[r²SCAN+rVV10] iodine(III) chloride [P1̄], at p = 1.5 GPa: hole conductivity effective mass (directional harmonic mean) = 1.970 mₑ
[DFT (PBEsol)] K2Se5 [C2/m]: enthalpy of formation = -0.59 eV per atom
[SevenNet-l3i5 (machine-learned potential)] IrPtNi₃Al₅ [P4mm], under biaxial strain of +2.4% in the (001) plane, other dimensions fixed: strain energy = 15.27 meV atom⁻¹, mean in-plane normal stress in the tension-positive convention = 7.490 GPa
[GAM] Hf₂AlO [P6₃/mmc]: enthalpy of formation = -1.03 eV per atom
[DFT (PBEsol)] CoRuZrSi₂ [F222]: volume per atom = 14.3 Å³ per atom
[DFT (PBEsol)] Cs₃FeO₄ [I4/mmm]: largest atomic spin magnetic moment = 2.888 Bohr magnetons
[DFT (PBEsol)] HgZn₄Te₅ [R3m], uniaxially strained by +2% along [0001]: average electron effective mass = 0.04 mₑ
[DFT (PBEsol)] SnS3 [P4/nmm]: electronic DOS in a window of about ±0.2 eV centered on the Fermi energy = 0.246 states/eV per atom, C11 = 142.9 GPa, C12 = 80.53 GPa, C13 = 22.36 GPa, C33 = 41.54 GPa, C44 = -1.34 GPa
[DFT (r2SCAN)] FeCo₇ [Pmmm]: net magnetic moment μ = 1.93 μB/atom
[DFT (PBEsol)] CdH₁₂TeO₉ [R3]: density = 3.132 g cm⁻³, mean NN distance = 1.181 Å, lattice constant a = 9.146 Å, unit-cell parameter c = 8.697 Å, ⟨dNN⟩ (Cd site, 6-fold coordination) = 2.305 Å
[PET-OMat-S (machine-learned potential)] Sn₂Pb₅Si [Pmm2]: enthalpy of formation = 0.28 eV per atom
[DFT (PBEsol)] FeCoMn [Pnma], uniaxially strained by +2% along [010]: electronic DOS in a window of about ±0.4 eV centered on the Fermi energy = 1.279 states/eV per atom, strain energy = 6.792 meV atom⁻¹, tension-positive uniaxial stress = 10.62 GPa
[DFT (r2SCAN)] PbCdSe₂ [P3m1], at p = 4 GPa: volume per atom = 30.7 Å³ per atom
[DFT (r2SCAN)] MnRh [Pmma] (remark: not the ground state; doubtful): volume per atom = 12.3 Å³ per atom [observed: MnRh (Pm-3m): volume = 14.10 Å³/atom (diffraction)]
[DFT (PBEsol)] Cu₄Hg₂SiGeS₄Se₄ [P1], at p = 8 GPa: volume per atom = 18.4 Å³ per atom
[DFT (PBEsol)] NiTeO [P4/nmm]: bulk modulus B0 = 98 GPa
[DFT (r2SCAN)] Ta₂RuC [P6₃/mmc], at p = 15 GPa: calculated band gap = 0.00 eV
[DFT (r2SCAN)] Ti3Ag3Pt2 [R-3m]: lattice constant a = 5.680 Å, unit-cell parameter c = 13.97 Å, density = 10.95 g cm⁻³, mean NN distance = 2.840 Å
[DFT (PBEsol)] Rb₂CsNbO₄ [I4̄2m] (remark: doubtful): hole conductivity effective mass (directional harmonic mean) = 2.877 mₑ
[hybrid DFT (HSE06)] Fe₂InSi [P4/mmm], AFM, alternating (110) planes: electronic DOS in a window of about ±0.4 eV centered on the Fermi energy = 0.527 states/eV per atom, largest atomic spin magnetic moment = 2.301 Bohr magnetons
[DFT (PBEsol)] BaCuTiH6 [F-43m], +1% uniaxial strain along [111], other dimensions held (remark: doubtful: the cells may differ in a second way, such as a distortion that only some of them made, so their differences needn't come from the stated change): net magnetic moment μ = 0.11 μB/atom
[rVV10] C₁₀H₂₀N₆NiO₈S₂ [P1̄]: calculated band gap = 1.37 eV
[SevenNet-l3i5 (machine-learned potential)] Hf5MoNi4 [P4/mmm], on the lattice of Hf5MoRu4: bulk modulus B0 = 130 GPa
[MS1] Ti2TaVN2 [P4mm], -1.5% biaxial strain in the (100) plane: volume per atom = 11.7 Å³ per atom
[PBEsol+D3(BJ)] LiCdInSe₃ [Cm], +2% biaxial strain parallel to (010): average electron effective mass = 0.14 mₑ
[HSE12] La2NiSn [Pnma]: calculated band gap = 0.00 eV
[SOGGA] ZrPd₂Ga [Fm3̄m]: volume per atom = 16.0 Å³ per atom
[vdW-DF-C09] BiZnPTe [R3̄m]: hole conductivity effective mass (directional harmonic mean) = 0.310 mₑ
[BEEF-vdW] iron mononitride [I4/mmm]: volume per atom = 8.7 Å³ per atom [observed: FeN (F-43m): volume = 9.99 Å³/atom (diffraction)]
[DFT (LDA)] Ge₅C₇ [Cm]: electronic DOS in a window of about ±0.4 eV centered on the Fermi energy = 0.159 states/eV per atom
[DFT (PBEsol)] Ti₆IrBi [Pm3̄], at p = 1.5 GPa: electronic DOS in a window of about ±0.2 eV centered on the Fermi energy = 1.119 states/eV per atom
[DFT (r2SCAN)] K₂AlGaS₄ [C2] (remark: without LO-TO splitting): maximum zone-center phonon frequency (no LO-TO splitting) = 492 cm⁻¹